DFT results

Q: What does PBE give for tetragonal ZnCd2Se3 (I-4m2, #119)?
A: The volume is 27.5 Å³/atom.

Task: estimate the LDA result for CuPt-ordered GaInAs2.
Answer: volume 24.7 Å³/atom

Q: What does LDA give for bct tin (I4/mmm, #139) (starting from the Immm structure)?
A: The volume is 25.8 Å³/atom.
Measurements on it find a volume of 29.51 Å³/atom (diffraction).

Task: estimate the RPBE result for alpha-calcium.
Answer: volume 42.4 Å³/atom
In experiments on it, the volume is 43.34 Å³/atom (diffraction).

Task: estimate the PBE+D3 result for orthorhombic AgNaKI3 (Pmm2, #25).
Answer: volume 39.6 Å³/atom

Q: What does r2SCAN give for B1 sodium bromide?
A: The volume is 26.2 Å³/atom.
Experimentally, it has a volume of 26.65 Å³/atom (305 K, diffraction).

Q: What does MACE-MPA-0 (machine-learned potential) give for trigonal In3PAs2 (P3m1, #156)?
A: The volume is 28.6 Å³/atom.

Task: estimate the PET-OMAD-S (machine-learned potential) result for orthorhombic WGeSi (Pmc21, #26).
Answer: volume 14.8 Å³/atom

Task: estimate the PET-MAD-S 1.6 (machine-learned potential) result for ZrTa4C5 (C2/m).
Answer: volume 11.5 Å³/atom

Q: What does PET-OMat-S+D3(BJ) (machine-learned potential) give for In3AlSb4 (Cm) (+3% biaxial strain in the (010) plane)?
A: The volume is 34.7 Å³/atom.

Task: estimate the EAM (force field) result for hexagonal PbMgNi4 (P-6m2, #187) (under 10 GPa pressure).
Answer: volume 15.2 Å³/atom

Q: What does Stillinger-Weber (force field) give for trigonal Hg3S2Se (P31m, #157)?
A: The volume is 26.1 Å³/atom.

Q: What does PBE give for tetragonal Zr2SrPbO6 (P4mm, #99)?
A: The volume is 14.8 Å³/atom.

Q: What does PBE+D3(BJ) give for NbW3S7Se (Cm) (+1% uniaxial strain along [100])?
A: The volume is 18.1 Å³/atom.

Task: estimate the r2SCAN result for CoMoSi4 (Cmmm) (remark: doubtful).
Answer: volume 12.8 Å³/atom

Q: What does PBEsol give for cubic Ga3Li (Pm-3m, #221)?
A: The volume is 15.9 Å³/atom.

Task: estimate the MACE-MPA-0 (machine-learned potential) result for monoclinic CoCdSe2 (Cm, #8).
Answer: volume 24.4 Å³/atom

Q: What does LDA give for zinc-blende ZnS (F-43m)?
A: The volume is 18.7 Å³/atom.
Experiment gives it a volume of 20.51 Å³/atom (diffraction).

Task: estimate the PET-MAD-S 1.6+D3(BJ) (machine-learned potential) result for hexagonal MoWTe4 (P-6m2, #187).
Answer: volume 25.7 Å³/atom

Q: What does MACE-MPA-0 (machine-learned potential) give for hexagonal GaInLu2O6 (P-6m2, #187)?
A: The volume is 13.1 Å³/atom.

Q: What does PBEsol give for orthorhombic lead hafnate (Amm2, #38) ((100) biaxial strain, ε = +1.2%)?
A: The volume is 14.4 Å³/atom.
In experiments on unstrained PbHfO3 (Pbam), the volume is 13.97 Å³/atom (diffraction).

Task: estimate the MACE-MPA-0 (machine-learned potential) result for HoOs2Ge2 (I4/mmm).
Answer: volume 18.0 Å³/atom

Q: What does PBE give for orthorhombic AlNiCu (Pmmm, #47)?
A: The volume is 14.5 Å³/atom.

Q: What does PET-OMat-S (machine-learned potential) give for Mn3Fe2RuAs3 (Amm2) (+0.8% uniaxial strain along [100])?
A: The volume is 13.6 Å³/atom.

Task: estimate the rev-vdW-DF2 result for trigonal WZrSnTe6 (P3m1, #156).
Answer: volume 29.0 Å³/atom

Task: estimate the PBE result for MgCdSiGeO6 (R3) (+0.75% biaxial strain in the (0001) plane).
Answer: volume 10.5 Å³/atom

Task: estimate the MACE-MPA-0 (machine-learned potential) result for Fe2RhPd (P4/mmm) (remark: not the ground state).
Answer: volume 13.8 Å³/atom

Q: What does PBE give for In3ScAl2N6 (P31m)?
A: The volume is 13.9 Å³/atom.

Task: estimate the PBE result for tetragonal Pb4Pt (P4/nbm, #125) (under 1.5 GPa pressure).
Answer: volume 28.0 Å³/atom
In experiments on Pb4Pt (P4/nbm) at ambient pressure, the volume is 26.55 Å³/atom (diffraction).

Q: What does PET-MAD-S 1.6+D3(BJ) (machine-learned potential) give for Sr2CaWO6 (Fm-3m) (at 6 GPa)?
A: The volume is 13.4 Å³/atom.
In experiments on Sr2CaWO6 (P21/c) at ambient pressure, the volume is 13.84 Å³/atom (293 K, diffraction).

Task: estimate the PBE result for tetragonal Au2ZnSb2 (I4/mmm, #139).
Answer: volume 23.5 Å³/atom

Task: estimate the PBE result for trigonal NbZr2O6 (P-3m1, #164).
Answer: volume 10.8 Å³/atom